According to r2SCAN+rVV10, Ba<sub>3</sub>Br<sub>8</sub>Pb [Pm-3m, #221] has a net magnetic moment of 0.0 μB per atom.

At the r2SCAN+U level, chromium(II) oxide [R-3m, #166] shows a net magnetic moment of 0.0 μB per atom.

At the r2SCAN meta-GGA level, LuO<sub>8</sub>Se<sub>2</sub>Tl [P-3m1, #164] shows a net magnetic moment of 0.0 μB per atom.

At the r2SCAN meta-GGA level, BiLi<sub>2</sub>Pt [F-43m, #216] shows a net magnetic moment of 0.0 μB per atom.

At the r2SCAN meta-GGA level, YZnSi [I-4m2] shows a net magnetic moment of 0.0 μB per atom.

At the r2SCAN meta-GGA level, lanthanum dialuminide [I4<sub>1</sub>/amd, #141] shows a net magnetic moment of 0.0 μB per atom.

At the r2SCAN+rVV10 level, LaH2I [P-3m1] shows a net magnetic moment of 0.0 μB per atom.

As measured, GdNi (Cmcm) has a saturation moment per atom of 3.6 μB (orthorhombic CrB type, earlier magnetization measurement). At the DFT (PBE) level, GdNi [Cmcm] shows a net magnetic moment of 0.0 μB per atom.

According to r2SCAN meta-GGA, CaEu2UN4 [I4/mmm] has a net magnetic moment of 1.8 μB per atom.

At the r2SCAN meta-GGA level, sodium carbide [Pa-3, #205] shows a net magnetic moment of 0.0 μB per atom.

According to r2SCAN meta-GGA, RhY<sub>2</sub> [I4/mcm, #140] has a net magnetic moment of 0.1 μB per atom.

At the r2SCAN+rVV10 level, Cs<sub>2</sub>FeLiO<sub>4</sub> [I-4, #82] (remark: the magnetic order is undecided) shows a net magnetic moment of 0.4 μB per atom.

According to r2SCAN+rVV10, AsMg<sub>4</sub>Se<sub>4</sub>Tl [R3m, #160] has a net magnetic moment of 0.0 μB per atom.

According to HSEsol, Cs2PdBr6 [P63mc] has a net magnetic moment of 0.0 μB per atom.

At the r2SCAN meta-GGA level, Mn₃CN [Cmcm] shows a net magnetic moment of 0.0 μB per atom.

According to DFT (PBE), LaOS [I4/mmm, #139] has a net magnetic moment of 0.0 μB per atom.